Computed values

Np2AsSe (space group P4/mmm, tetragonal) by DFT (r2SCAN) => on-site magnetic moment m_As -0.12 Bohr magnetons, on-site magnetic moment m_Se -0.03 Bohr magnetons
C8H5NiS3Se2 (space group P21, monoclinic) by hybrid DFT (HSE06) => computed band gap 1.42 eV
distrontium nitride (Sr2N) (space group Fd-3m, cubic) by r2SCAN+rVV10 => K0 35 GPa [experiment: Sr2N (R-3m): bulk modulus = 33 GPa (synchrotron powder XRD in a diamond-anvil cell at room temperature)]
Tl2CuNp3O12 (space group P-1) by r2SCAN+U => μ0M 0.073 T
Ti4SnTe8 (space group R-3m, rhombohedral) by r2SCAN+rVV10 => net spin moment 0.16 μB per atom
Cr5Ga (space group Cmmm, orthorhombic) by DFT (r2SCAN) => R at λ = 450 nm 49 %, R at λ = 550 nm 48 %, R at λ = 633 nm 50 %, R at λ = 650 nm 50 %
MnAu12Al6 (space group R-3, rhombohedral) by DFT (r2SCAN) => principal EFG component Vzz at the Mn site 6.05 ×10²¹ V/m², EFG asymmetry parameter η at the Mn site 0.00, Mn quadrupolar coupling magnitude 48.3 MHz, highest-frequency Mn NQR line 14.5 MHz, principal EFG component Vzz at the Al site 1.15 ×10²¹ V/m², EFG asymmetry parameter η at the Al site 0.62
HfCoGa (space group P-62m, hexagonal) by DFT (r2SCAN) => μ0M 0.073 T, P(EF) 0.0 %
Sr2Mn(CO3)F5 (space group P21/c, monoclinic) by hybrid DFT (HSE06) => computed band gap 3.36 eV
α-disodium disilicate by DFT (r2SCAN) => conduction-band effective mass 0.51 m0
cobalt metaborate (CoB2O4) (space group C2/c, monoclinic) by r2SCAN+U => bulk-to-shear modulus ratio 1.87, longitudinal sound velocity vL 8.76 km s⁻¹, transverse sound velocity 4.89 km s⁻¹, mean sound velocity vm 5.45 km s⁻¹, θD 815 K, amorphous limit of the lattice thermal conductivity 2.6 W/m-K
LiTlMoF6 (space group C2, monoclinic) by r2SCAN+U => absolute local spin moment on Mo including SOC 1.09 Bohr magnetons, net spin moment μS from a spin-orbit calculation 2.00 μB per formula unit
Co4Al3Si (space group P4/mmm, tetragonal) by DFT (r2SCAN) => dNN(Co–Si) 2.37 Å, dNN(Co–Al) 2.44 Å
Ba3Cu2Sc2O5S2 (space group I4/mmm, tetragonal) by DFT (r2SCAN) => 11 component of the elastic stiffness tensor in Voigt notation 172 GPa, 12 component of the elastic stiffness tensor in Voigt notation 90.4 GPa, 13 component of the elastic stiffness tensor in Voigt notation 62.3 GPa, 33 component of the elastic stiffness tensor in Voigt notation 105 GPa, 44 component of the elastic stiffness tensor in Voigt notation 55.2 GPa, 66 component of the elastic stiffness tensor in Voigt notation 70.3 GPa
Gd2Sc2Si2C (space group I4/mmm, tetragonal) by DFT (r2SCAN) => Gd 5d projected DOS at the Fermi level (states/eV per Gd atom) 0.14, Gd 4f projected DOS at the Fermi level (states/eV per Gd atom) 0.007, Sc 3d projected DOS at the Fermi level (states/eV per Sc atom) 0.069, Si 3p projected DOS at the Fermi level (states/eV per Si atom) 0.028, C 2p projected DOS at the Fermi level (states/eV per C atom) 0.020
Nb6FeAs2 (space group P-62m, hexagonal) by DFT (r2SCAN) => maximum local spin magnetic moment μ_spin within a sphere 1.03 Bohr magnetons